First-principles data

Q: What does GW (G0W0 from PBE) give for ScGaAl2N4 in #156 (-1.5% biaxial strain in the (0001) plane)?
A: The calculated smallest valence-to-conduction band gap at the same k-point is 4.396 eV.

Experimentally, WMoSe4 (alloy, P63/mmc) has a smallest direct gap of 1.6 eV (80 K, reflectance).
Q: What does GW (G0W0 from PBE) give for WMoSe4 in Cc?
A: The calculated smallest valence-to-conduction band gap at the same k-point is 1.439 eV.

Task: estimate the B3LYP result for Cd2SnGeO6 in R3 (at 12 GPa).
Answer: calculated smallest valence-to-conduction band gap at the same k-point 3.219 eV

In the lab, unstrained AlAs (cubic, F-43m) shows a smallest direct gap of 2.95 eV.
Task: estimate the GW (G0W0 from PBE) result for AlAs (+6.75% shear strain between [110] and [001]).
Answer: calculated smallest valence-to-conduction band gap at the same k-point 2.258 eV

In the lab, MnF2 (P42/mnm) shows a band gap of 9.0 eV (rutile) and an ordered moment of 5 μB (rutile, for Mn).
Task: estimate the HSE03 result for rutile MnF2 in #136.
Answer: calculated smallest valence-to-conduction band gap at the same k-point 4.641 eV and largest on-site spin moment 4.638 μB

Task: estimate the HSE06@PBE result for CdZn3Te4 in #8 (-2.25% biaxial strain in the (001) plane).
Answer: calculated smallest valence-to-conduction band gap at the same k-point 1.897 eV

Measurements on unstrained SiO2 (P42/mnm) find an optical gap of 8.75 eV (single crystal, 290 K, optical absorption threshold).
Q: What does DFT (PBEsol) give for alpha-quartz SiO2 (+2% uniaxial strain along [11-20])?
A: The calculated smallest valence-to-conduction band gap at the same k-point is 5.938 eV.

Task: estimate the hybrid DFT (HSE06) result for Hg2PbS2Se in #119.
Answer: calculated smallest valence-to-conduction band gap at the same k-point 1.101 eV